First-principles data

compound; symmetry; functional; mean atomic volume [Å³ per atom]; expt.
thallium titanium fluoride (Tl4Ti3F13); P1; r²SCAN+U; 17.0; -
antiperovskite Eu3SnO; -; r²SCAN+rVV10; 24.6; -
terbium platinum germanide (TbPtGe); Imm2; PBE; 19.9; TbPtGe (Pnma): volume = 18.98 Å³/atom (diffraction)
molybdenum manganese aluminum silicide (Mo2Mn4AlSi); R-3m; r²SCAN; 14.0; -
tungsten molybdenum chloride (WMoCl6); P2/c; r²SCAN+U+rVV10; 24.2; -
RbMgP; P4/nmm; PBE; 27.4; -
Cs2Mg4Cd13 intermetallic; R3m; r²SCAN; 25.6; -
cesium copper hafnium telluride (CsCuHfTe3); Cmcm; PBE; 33.1; -
Mo3Hg intermetallic; Pm-3n; r²SCAN; 16.4; -
PaTl3 intermetallic; Pm-3m; r²SCAN; 26.7; -
rubidium sodium bismuth fluoride (Rb2NaBiF6); Fm-3m; r²SCAN; 18.1; volume = 18.24 Å³/atom (diffraction)
sodium vanadium fluoride (NaV2F6); P-31m; r²SCAN+rVV10; 12.5; -